Simulation summary

[DFT (PBEsol)] InScO3 in R32, constrained to the InGaO3 lattice: calculated band gap Eg = 3.20 eV
[RPA@r²SCAN] TiRu in P4/mmm: formation energy per atom = -0.77 eV/atom [expt.: TiRu (Pm-3m): formation enthalpy = -154 kJ/mol (calorimetry)]
[HSE06 hybrid DFT] TiMoN2 in P-6: DOS near EF (about ±0.4 eV) = 0.137 states/eV per atom
[HSEsol] BaCaNi2Ru2Ge4 in C222: calculated band gap Eg = 0.00 eV
[LDA (VWN)] Ba2AuAs in Fm-3m: calculated band gap Eg = 0.48 eV
[HSE06 hybrid DFT] Ba2Bi3 in Immm, +2% biaxial strain in the (001) plane, other dimensions held: calculated band gap Eg = 0.00 eV [expt.: unstrained Ba2Bi3 (Immm): band gap = 0 eV (a metal, no gap)]
[WC] Sb2AlAs3 in P-3m1: DOS near EF (about ±0.2 eV) = 0.385 states/eV per atom
[DFT-LDA] RbCd2BO3Br2 in R32, constrained to the RbZn2BO3Br2 lattice: calculated Eg^dir = 3.053 eV
[SevenNet-0+D3(BJ) (machine-learned potential)] Cd4PbS3Te2 in R3m: formation energy per atom = -0.48 eV/atom
[r2SCAN meta-GGA] Zn2Ga3ScO8 in R-3m: formation energy per atom = -2.28 eV/atom
[PBEsol+D3(BJ)] RbLi2Sb in R-3m: hole effective mass (harmonic mean over directions) = 0.292 m_e
[HSE06 hybrid DFT] ScZrTi2P2 in I4mm: volume = 16.3 Å³ per atom
[r2SCAN meta-GGA] ThTlInF6 in P-6, ε_biax = -1.5% in the (0001) plane: energy relative to the unstrained structure = 2.437 meV atom⁻¹, mean in-plane normal stress in the tension-positive convention = -1.534 GPa
[r²SCAN+D3(BJ)] ZrTi2SnS8 in P2/m, +1.5% biaxial strain in (001), no Poisson relaxation (remark: without LO-TO splitting): ω_max(Γ) = 368 cm⁻¹
[r2SCAN meta-GGA] PdPt2Te3Se3 in R3: volume = 23.1 Å³ per atom
[PET-MAD-S 1.6 (machine-learned potential)] BeZn2Te3 in Imm2: average lattice thermal conductivity at 300 K = 20.14 W m⁻¹ K⁻¹, mean κ_lat of the monoisotopic crystal at T = 300 K = 21.12 W m⁻¹ K⁻¹
[PBEsol on HSE06 bands+SOC] rock-salt ZnO: mean mobility of electrons over crystal directions at 300 K = 403.6 cm2/V·s [expt.: ZnO (zincite, P63mc): electron mobility = 200 cm²/(V s) (lattice mobility)]
[DFT-LDA] Al2CO in P-4m2: volume = 10.8 Å³ per atom
[DFT (PBEsol)] NaAg4Br5 in I4/mmm: Debye temperature derived from elastic moduli = 159.3 K
[HSE06 hybrid DFT] K6Au2IBr3 in C2: calculated Eg^dir = 3.861 eV
[r2SCAN meta-GGA] MgCN2 in P63/mmc: lattice parameter along the a axis = 3.262 Å, c-axis length = 9.421 Å, density = 2.460 g/cm^3, average nearest-neighbor distance = 1.467 Å
[PET-MAD-S 1.6 (machine-learned potential)] Lu6P3TeSe2 in C2/m: formation energy per atom = -1.82 eV/atom
[r2SCAN meta-GGA] Ge2Si in I-4m2, +1.5% shear, axes [001] and [110]: energy relative to the unstrained structure = 1.112 meV atom⁻¹, τ_shear = 1.103 GPa
[HISS] WRu3Co2 in P-6m2 (remark: doubtful): volume = 13.9 Å³ per atom